Calculated properties

Within DFT (r2SCAN), Co3Ni4Pt intermetallic (P4/mmm) is found to have a mean atomic volume of 11 Å^3/atom. the titanium manganese silicide Ti3Mn2Si3 (P63/mcm) was studied in DFT (r2SCAN), where its mean atomic volume equals 14 Å^3/atom. Ag2ZnSb (P-3m1) was studied in r2SCAN+rVV10, where its mean atomic volume equals 20 Å^3/atom. GaSiO2(BO3) (P21/c) was studied in DFT (r2SCAN), where its mean atomic volume equals 12 Å^3/atom. Within DFT (r2SCAN), NbIn5Al intermetallic (P-62m) is found to have a mean atomic volume of 24 Å^3/atom. the bismuth iridium oxide BiIr2O6 (P-31m) was studied in DFT (r2SCAN), where its mean atomic volume equals 13 Å^3/atom. Within DFT (r2SCAN), the dysprosium magnesium sulfide Dy2MgS4 (Pbam) is found to have a mean atomic volume of 21 Å^3/atom. Within r2SCAN+rVV10, CuNbCO5 (P21/c) is found to have a mean atomic volume of 11 Å^3/atom. the vanadium telluride V2Te3 (C2/m) was studied in r2SCAN+rVV10, where its mean atomic volume equals 24 Å^3/atom. Within r2SCAN+U, CaVHSiO4 (C2/c) is found to have a mean atomic volume of 11 Å^3/atom. HfGa intermetallic (Cmcm) (spin polarization neglected) was studied in DFT (r2SCAN), where its mean atomic volume equals 18 Å^3/atom. Measurements on HfGa (Pbcm) find a volume of 18.35 Å³/atom (diffraction). Fe2Ni2Ir intermetallic (P2/m) was studied in DFT (r2SCAN), where its mean atomic volume equals 12 Å^3/atom. BaMgCo2N2 (P42/mcm) was studied in DFT (r2SCAN), where its mean atomic volume equals 16 Å^3/atom. Within DFT (r2SCAN), the tantalum nitride Ta3N5 (C2/m) (spin polarization neglected) is found to have a mean atomic volume of 13 Å^3/atom. Measurements on Ta3N5 (Cmcm) find a volume of 12.82 Å³/atom (diffraction). Within DFT (r2SCAN), YHfGe2N5 (Cmme) is found to have a mean atomic volume of 13 Å^3/atom. ThMnSiTe (Pmmn) was studied in r2SCAN+rVV10, where its mean atomic volume equals 26 Å^3/atom. Sc5Ni2 intermetallic (C2/c) was studied in DFT (r2SCAN), where its mean atomic volume equals 20 Å^3/atom. Within r2SCAN+U+rVV10, FeRhO2(SO4) (P21/m) is found to have a mean atomic volume of 11 Å^3/atom. Tl2Ni2O7 (Fd-3m) was studied in DFT (r2SCAN), where its mean atomic volume equals 11 Å^3/atom. CaZnSn2 (Cmcm) was studied in DFT (r2SCAN), where its mean atomic volume equals 26 Å^3/atom. the copper indium phosphide Cu6InP3 (P4/mmm) was studied in r2SCAN+rVV10, where its mean atomic volume equals 15 Å^3/atom. BeIn2Si5S12 (P1) was studied in DFT (r2SCAN), where its mean atomic volume equals 22 Å^3/atom. Ni2GeTe5 (P3m1) was studied in r2SCAN+rVV10, where its mean atomic volume equals 24 Å^3/atom. the potassium ruthenium oxide K3RuO3 (P42/mnm) was studied in DFT (r2SCAN), where its mean atomic volume equals 20 Å^3/atom. CuAuO(SeO3) (P21/c) was studied in r2SCAN+rVV10, where its mean atomic volume equals 14 Å^3/atom. Within DFT (r2SCAN), WMn3Al4Si4 (C2) is found to have a mean atomic volume of 13 Å^3/atom. Within hybrid DFT (HSE06), CeSiC2 (I-42d) is found to have a mean atomic volume of 13 Å^3/atom. stannite Cu2HgSiTe4 (I-42m) was studied in r2SCAN+rVV10, where its mean atomic volume equals 28 Å^3/atom. PtO2(NO2)(NO3) (P312) was studied in r2SCAN+rVV10, where its mean atomic volume equals 12 Å^3/atom. Within DFT (r2SCAN), Sr5GeP2 (P212121) is found to have a mean atomic volume of 32 Å^3/atom. Within DFT (r2SCAN), the strontium cobalt aluminum germanide SrCo4Al2Ge2 (P4/mmm) is found to have a mean atomic volume of 15 Å^3/atom. Ni3Pd2Cu3 intermetallic (R-3m) was studied in DFT (r2SCAN), where its mean atomic volume equals 12 Å^3/atom.